First-principles data

We ran HSE06 on ordered Sr₂Si₀.₅Ge₀.₅O₄ (F222) and found that its V/N is 15.7 Å3/atom.
We ran r²SCAN on In₄IrSc₅ (P4/mmm) and found that its V/N is 21.2 Å3/atom.
We ran MACE-MPA-0+D3(BJ) (machine-learned potential) on InSbO₃ (R3̄) and found that its V/N is 16.9 Å3/atom.
When PrNaO₂ (I4₁/amd) is calculated with PET-OMat-S (machine-learned potential), the V/N is 16.2 Å3/atom.
When Cs2NaMnH6 (P-3m1) is calculated with r²SCAN, the V/N is 18.9 Å3/atom.
When Ag7In3 (C2/m) is calculated with HSE06, the V/N is 19.0 Å3/atom.
When Cd₃Ni (Pm3̄m) is calculated with MACE-MPA-0 (machine-learned potential), the V/N is 18.4 Å3/atom.
We ran r2SCAN+D3(BJ) on ordered WSe₁.₅Te₀.₅ (Pm) and found that its V/N is 22.7 Å3/atom.
When Ni₄PtFe₃ (Cmmm) is calculated with MACE-MPA-0 (machine-learned potential), the V/N is 12.0 Å3/atom.
When PtCs₂Te₂ (C2/m) is calculated with r²SCAN, the V/N is 38.8 Å3/atom.
When ZrIn₂Br₆ (R3̄) is calculated with r2SCAN+rVV10, the V/N is 31.9 Å3/atom.
We ran r2SCAN+D3(BJ) on RbScO2 (I-42d) and found that its V/N is 18.7 Å3/atom. Measurements on RbScO2 (P63/mmc) find a volume of 14.63 Å³/atom (diffraction).
We ran r2SCAN+D3(BJ) on PtSnVSe₆ (Cm) and found that its V/N is 22.4 Å3/atom.
We ran HSE06 on Lu4CO3 (Pm-3m) and found that its V/N is 13.3 Å3/atom.
We ran SevenNet-l3i5 (machine-learned potential) on VCuK₂S₄ (Fddd) and found that its V/N is 25.6 Å3/atom.
When MgTi2Mo (P4/mmm) is calculated with PET-OMAD-S (machine-learned potential), the V/N is 17.2 Å3/atom.
When ordered MgPbTe₀.₅S₀.₅Se (P1̄) is calculated with PBEsol, the V/N is 25.0 Å3/atom.
We ran PBEsol on ordered NaSn₀.₅Ge₀.₅F₂Br (Pm) and found that its V/N is 19.6 Å3/atom.
We ran PBEsol on Al3B2As5 (Imm2) and found that its V/N is 18.8 Å3/atom.
We ran SevenNet-l3i5 (machine-learned potential) on Ru₃Co₅Ni₂ (Amm2) and found that its V/N is 11.7 Å3/atom.
We ran r²SCAN on Cu₂Tl₂GeTe₄ (Fmm2) and found that its V/N is 28.2 Å3/atom.
When Heusler Fe₂MnSi is calculated with PET-OMat-S (machine-learned potential), the V/N is 10.9 Å3/atom. In experiments on it, the volume is 10.92 Å³/atom (diffraction).
When InCa₂ (Pnma) is calculated with PBEsol, the V/N is 30.8 Å3/atom. When it is measured, the volume is 32.53 Å³/atom (diffraction).
We ran r²SCAN on NbK₃Se₂Te₂ (Fmm2) and found that its V/N is 36.5 Å3/atom.